First-principles data

Nb3TeS5 (space group P31m) | LDA (remark: doubtful: it includes the strain energy of another functional's geometry) | formation energy per atom -1.1 eV atom⁻¹
Ca$_3$Fe$_2$CuO$_8$ (space group Pmmm, No. 47) | r2SCAN | volume per atom 11 Å3/atom
BiAs$_7$S$_{12}$ (space group Pm, No. 6), biaxial ε$_∥$ = -0.8%, (010) plane | PET-OMAD-S+D3(BJ) (machine-learned potential) | volume per atom 19 Å3/atom
Li₅CoSeO₂ (space group P4/mmm) | r2SCAN | max. atomic spin moment m$_s$ 1.880 μ_B
Mn$_2$CoSi$_3$ (space group Cmmm, No. 65), under uniaxial strain of +3% in the [100] direction | r2SCAN | lattice constant a 5.082 angstrom | unit cell dimension b 8.203 angstrom | lattice parameter c 3.922 angstrom | theoretical density 5.142 g/cm3 | average nearest-neighbor distance 2.412 angstrom | shortest Co–neighbor distance in the first coordination shell 2.411 angstrom
Ag$_2$SbGaSe$_4$ (space group Aem2, No. 39) | r2SCAN+D4 (remark: doubtful: it includes the strain energy of another functional's geometry) | energy difference ΔE with respect to the I-4 ordered configuration 25.41 meV/atom
Nb$_2$TiWC$_4$ (space group P3m1, No. 156) | PBEsol | formation energy per atom -0.1 eV atom⁻¹
La$_2$PdAuAg$_4$ (space group P1, No. 1), P1-type order, 67% pairs of dissimilar atoms | PBEsol | formation energy per atom -0.4 eV atom⁻¹
wurtzite ZnSe (space group P63mc), +3% uniaxial strain along [11-20] | LDA | conduction-band effective mass 0.09 m0; vs measured: unstrained ZnSe (F-43m): electron mass = 0.14 m_e (298 K)
Ta$_2$V$_2$CrRh (space group Cm, No. 8) | PBEsol | mean density of states in a window of roughly ±0.4 eV centred on E$_F$ 0.769 states/eV per atom | energy difference ΔE with respect to the Amm2 ordered configuration 12.27 meV/atom
Re$_3$Fe (space group P6$_3$/mmc, No. 194) | PBEsol+SOC (remark: doubtful) | max. atomic spin moment m$_s$ 0.600 μ_B
CdZn$_3$Se$_3$Te (space group R3m, No. 160) | PBEsol | elastic constant C$_{33}$ 104.1 GPa | elastic constant C$_{44}$ 19.10 GPa | Hill-averaged Poisson ratio 0.323 | speed of sound (longitudinal, polycrystalline) 3.958 km s⁻¹ | transverse acoustic velocity v$_T$ in polycrystalline form 2.024 km s⁻¹ | Debye temperature from elastic wave velocities 230.4 K
Y$_3$NiLiCuAl$_3$ (space group P-62c, No. 190), +2.4% biaxial strain in (0001), no Poisson relaxation | BEEF-vdW | calculated E$_g$ 0.0 eV
hexagonal SrNiO$_3$ | WC (remark: doubtful: it includes the strain energy of another functional's geometry) | formation energy per atom -1.9 eV atom⁻¹
Sn4S2Se5Te (space group P3m1) | optPBE-vdW | spectral reflectance at 589 nm 35.62 % | refractive index n (λ = 589 nm) 3.317 | extinction coefficient κ (λ = 589 nm) 1.404 | refractive index n (λ = 193 nm) 1.149 | extinction coefficient κ (λ = 193 nm) 2.308
Sc$_4$AuAg$_2$Al (space group R-3m, No. 166) | r2SCAN+SOC | mean density of states in a window of roughly ±0.2 eV centred on E$_F$ 0.698 states/eV per atom
FeCo$_2$Pt$_4$Ni (space group P2/m, No. 10), biaxial ε$_∥$ = -1%, (100) plane | r2SCAN | net magnetic moment μ 1.2 μ_B/atom
cubic SrRuO$_3$ (space group Pm-3m, No. 221) | HSE06 | calculated E$_g$ 0.0 eV; vs measured: SrRuO3 (Pnma): band gap = 0 eV (a metal, no gap)
Lu2InGa2N5 (space group I4mm) | optB88-vdW | calculated E$_g$^dir 0.405 eV
In$_7$PN$_4$Sb$_2$ (space group R3m, No. 160) | SevenNet-l3i5 (machine-learned potential) | formation energy per atom 0.2 eV atom⁻¹
ZrSi$_3$CGe$_3$ (space group P3m1, No. 156) | PBEsol | mean density of states in a window of roughly ±0.2 eV centred on E$_F$ 0.082 states/eV per atom
WS3 (space group Pbcn) | TM | directional harmonic mean hole mass ⟨1/m$_h$*⟩⁻¹ 1.139 m0
Ba$_4$Al$_6$O$_{12}$Se (space group I-43m, No. 217) | r2SCAN | theoretical density 3.751 g/cm3 | average nearest-neighbor distance 1.984 angstrom | lattice constant a 9.545 angstrom | mean bond length between the Se site and its 4 nearest neighbours 3.262 angstrom
Ti2NiSi2 (space group P4/mbm) | SevenNet-0 (machine-learned potential) | elastic constant C$_{44}$ 91.58 GPa | Hill-averaged Poisson ratio 0.326 | speed of sound (longitudinal, polycrystalline) 7.409 km s⁻¹ | transverse acoustic velocity v$_T$ in polycrystalline form 3.762 km s⁻¹ | Debye temperature from elastic wave velocities 523.5 K